First-principles data

orthorhombic RbGaH2 [Pnma], cesium on the rubidium site, 1 in 16 | HSE06 hybrid DFT | computed largest energy gap near the Fermi level: 2.064 eV | computed E_LUMO − E_HOMO: 2.064 eV
CsCrTe2 [R3m], neutral Cr-on-Te antisite (site 1 of 2), 28-atom cell | HSE06 hybrid DFT (remark: doubtful) | computed largest energy gap near the Fermi level: 0.447 eV
tetragonal B4PAsSb2 [I-42m], neutral antimony on the arsenic site, 32-atom cell | r2SCANh | computed largest energy gap near the Fermi level: 1.334 eV | computed E_LUMO − E_HOMO: 1.334 eV
orthorhombic Y2ScN3 [Immm] | HSE06 hybrid DFT | computed largest energy gap near the Fermi level: 1.024 eV | computed E_LUMO − E_HOMO: 1.024 eV
cubic RbMnCl3 [Pm-3m], neutral chlorine vacancy, 40-atom cell | r2SCAN meta-GGA (remark: doubtful: the run may have ended in a false, metastable or unconverged electronic or spin state) | computed largest energy gap near the Fermi level: 3.044 eV | computed E_LUMO − E_HOMO: 0.000 eV
KNbO3 [P4mm] | HSE06 hybrid DFT | computed largest energy gap near the Fermi level: 2.956 eV | computed E_LUMO − E_HOMO: 2.956 eV
orthorhombic MgSiN2, rhenium on the magnesium site, 12.5% Re | DFT (PBEsol) | computed largest energy gap near the Fermi level: 1.983 eV | computed E_LUMO − E_HOMO: 0.355 eV; vs observed: undoped MgSiN2 (wurtzite-type superstructure, orthorhombic, Pna21): band gap 5.6 eV (powder, X-ray absorption and emission spectroscopy)
Zn6S2Se3Te [P-4m2], neutral Te-on-Se antisite (site 1 of 2), 24-atom cell | HSE06 hybrid DFT | computed largest energy gap near the Fermi level: 2.097 eV | computed E_LUMO − E_HOMO: 2.097 eV